{"formula": "Zr3AlTe", "sg": "Cmcm", "xc": "r²SCAN", "volume [Å³/atom]": 24.5}
{"formula": "Mg2Cd2S3Se", "sg": "P4/mmm", "xc": "r²SCAN", "volume [Å³/atom]": 19.8}
{"formula": "Fe2Pd3Pt3", "sg": "Fmmm", "xc": "EAM (force field)", "volume [Å³/atom]": 13.8}
{"formula": "MoNiAg2Al6", "sg": "Amm2", "case": "-1% axial strain in the [100] direction", "xc": "GGA-PBEsol", "volume [Å³/atom]": 14.8}
{"formula": "Si7C", "sg": "Pm", "xc": "GGA-PBEsol", "volume [Å³/atom]": 17.2}
{"formula": "Hf3PAs", "sg": "Cmcm", "xc": "HSE", "volume [Å³/atom]": 19.4}
{"formula": "C2H6Cd", "sg": "P2_1/c", "lab value": "volume = 11.16 Å³/atom (150 K, diffraction)", "xc": "r2SCAN+D3(BJ)", "volume [Å³/atom]": 10.0}
{"formula": "Ir3Fe", "sg": "P6_3/mmc", "xc": "HSE", "remark": "not the ground state; doubtful", "volume [Å³/atom]": 13.8}
{"formula": "alpha-elemental chromium", "lab value": "volume = 11.99 Å³/atom (diffraction)", "xc": "r2SCAN-L", "volume [Å³/atom]": 11.3}
{"formula": "CaAg6Sn2", "sg": "P4/mmm", "xc": "SCAN+rVV10", "volume [Å³/atom]": 20.9}
{"formula": "C7H8N4S", "sg": "P2_1", "lab value": "volume = 10.49 Å³/atom (296 K, diffraction)", "xc": "rVV10", "volume [Å³/atom]": 10.0}
{"formula": "Nb2TiN3", "sg": "Immm", "case": "-1.5% (100) biaxial strain", "xc": "r²SCAN", "volume [Å³/atom]": 10.1}
{"formula": "Hf9Ni11", "sg": "I4/m", "xc": "HSE", "volume [Å³/atom]": 15.5}
{"formula": "Ru5Si3", "sg": "Cmmm", "xc": "GGA-PBEsol", "volume [Å³/atom]": 12.8}
{"formula": "CsRbHg2SbP", "sg": "P-3m1", "xc": "SOGGA", "volume [Å³/atom]": 33.8}
{"formula": "pyrite palladium diselenide", "lab value": "PdSe2 (Pbca): volume = 21.20 Å³/atom (diffraction)", "xc": "GGA-PBEsol", "volume [Å³/atom]": 19.4}